Computed values

r2SCAN+U run on Li4Ni3MnFe2W2O16 (Cm) finished: shear modulus G = 68 GPa, Young's modulus = 175 GPa
r2SCAN+rVV10 run on Al2TeS5(1-11) (P1, no. 1) (remark: may be polar) finished: surface energy per unit area = 0.48 J/m2
r2SCAN+rVV10 run on CuGeAsTe (I212121, no. 24) finished: E_form = -0.04 eV per atom
r2SCAN+U run on Ca3FeAlZr2SiO12 (I-42d, no. 122) finished: maximum local moment m_max = 3.78 μ_B, magnetization = 0.00 T, energy change from FM to the most stable non-FM ordering = -9 meV per magnetic atom
band alignment (HSE06, as a correction to r2SCAN+rVV10) run on Tl2PbW2O8(0001) (R-3m, no. 166) (remark: the crystal distorts in a learned potential) finished: minimum band offset relative to GaAs (HSE06) = 0.74 eV, hybrid-functional (HSE06) hole barrier ΔEv from GaAs for the most stable surface = 0.74 eV, HSE06 CBO vs. GaAs at the lowest-energy facet = 2.28 eV
r²SCAN run on ScZr4N4 (I4/m) finished: E_form = -1.78 eV per atom
r²SCAN run on MnP-type MoAs (Pnma) finished: mean atomic volume = 16.3 A^3/atom
PBEsol run on Ni7Cu3 (R-3m) (remark: the magnetic order is undecided) finished: maximum local moment m_max = 0.68 μ_B, magnetization = 0.00 T, absolute value of the spin polarization at EF = 0.00 %, energy change from FM to the most stable non-FM ordering = -1 meV per magnetic atom; vs experiment: Cu0.3Ni0.7 (alloy): saturation magnetisation 0.17 T (150 K, 23.4 nm thick film, at 4.5 kOe, polarized neutron reflectometry)
r²SCAN run on CdAlSbS(100) (Pna21, no. 33) finished: surface energy per unit area = 0.44 J/m2
HSE06 run on B6P (R-3m), carriers: electrons finished: smallest vertical energy difference, up to 5 eV, between the electron band and the next band near the conduction band edge in HSE06 = 1.33 eV
r2SCAN+rVV10 run on brownmillerite barium indate(110) finished: surface energy per unit area = 1.17 J/m2
r2SCAN+rVV10 run on Fe8Ga (I4/mmm, no. 139) finished: density = 8.07 g/cm^3, energy relative to competing phases = 18 meV per atom, energy of cohesion = 4.76 eV per atom, DOS(EF) = 0.54 per eV per atom
r2SCAN+rVV10 run on ScI3 (scandium iodide) (P63/mmc, no. 194) finished: density = 3.95 g/cm^3, energy relative to competing phases = 143 meV per atom, energy of cohesion = 3.44 eV per atom; vs experiment: ScI3 (R-3): density 4.7 g/cm³, cohesive energy 3.23 eV per atom (heats of formation)
r²SCAN run on CaMg31Ru32P32 (Cm, no. 8) finished: density = 5.93 g/cm^3, energy relative to competing phases = 12 meV per atom, energy of cohesion = 4.50 eV per atom, DOS(EF) = 0.41 per eV per atom
r2SCAN+rVV10 run on Er2SnTe (I41/amd, no. 141) finished: density = 8.42 g/cm^3, energy relative to competing phases = -12 meV per atom, DOS(EF) = 0.15 per eV per atom
the study of a defect (r2SCAN+rVV10, against HSE06's band edges) run on InAs (indium arsenide), vanadium-on-In substitution finished: E_f(defect) at EF = (EV + EC)/2 for the most favorable chemical potentials = 1.24 eV
G0W0 with the Wannier-Mott model (from r2SCAN) run on orthorhombic SiP2 (Pbam) (remark: with the binding by the Wannier-Mott model) finished: theoretical G0W0+BSE optical gap = 2.06 eV, lowest direct exciton energy (G0W0+BSE) = 2.07 eV; vs experiment: optical gap 1.89 eV (300 K, optical absorption)
HSE06 run on Ra2As2O7 (P-1, no. 2) finished: theoretical smallest direct gap = 5.35 eV
r²SCAN run on LiCd2InSe4 (Cm) finished: magnetic moment per atom = 0.00 μ_B/atom
r²SCAN run on ZrTi2Ge (Cmcm) finished: magnetic moment per atom = 0.00 μ_B/atom
r²SCAN run on SrCa3Ti4O12(010) (Pm, no. 6) finished: ionization potential (IP) = 4.60 eV
HSE06 run on LuAP perovskite finished: theoretical VBM–CBM gap = 7.84 eV
r²SCAN run on LaMoO4 (P21/c, no. 14) finished: shear modulus G = 53 GPa, Young's modulus = 141 GPa
r²SCAN run on La3InN (Cmcm), (132) surface finished: work function φ = 2.54 eV